When trigonal GeBi$_3$InTe$_7$ in P3m1, no. 156 is calculated with rVV10, the mean atomic volume is 34.1 Å³/atom.
When Al5As7GaIn in Cm, No. 8 ([010] axis strained uniaxially by -1%) is calculated with GGA-PBE, the mean atomic volume is 24.2 Å³/atom.
Measurements on BP (F-43m) find a volume of 11.68 Å³/atom (diffraction). We ran GFN1-xTB (tight binding) on hexagonal boron phosphide in P$\bar{6}$m2, no. 187 and found that its mean atomic volume is 15.9 Å³/atom.
We ran GGA-PBEsol on tetragonal SrPbRu$_2$O$_6$ in I$\bar{4}$2m, no. 121 ((110)-plane biaxial strain: +2%) and found that its mean atomic volume is 12.3 Å³/atom.
When trigonal ordered HgS$_{0.25}$Se$_{0.75}$ in P3m1, no. 156 is calculated with GGA-PBEsol, the mean atomic volume is 28.2 Å³/atom.
When monoclinic AlGaHfMoO$_8$ in Cm, no. 8 ((010)-plane biaxial strain: -1.2%) is calculated with GGA-PBEsol, the mean atomic volume is 12.0 Å³/atom.
In experiments on unstrained InSb (F-43m), the volume is 34.12 Å³/atom (diffraction). When wurtzite indium(III) antimonide ((11$\bar{2}$0)-plane biaxial strain: -0.5%) is calculated with PBE+D3(BJ), the mean atomic volume is 34.8 Å³/atom.
Experimentally, BaB2TiO6 (R-3) has a volume of 11.92 Å³/atom (diffraction). When dolomite-type BaB$_2$TiO$_6$ in R$\bar{3}$, no. 148 is calculated with SevenNet-0 (machine-learned potential), the mean atomic volume is 12.5 Å³/atom.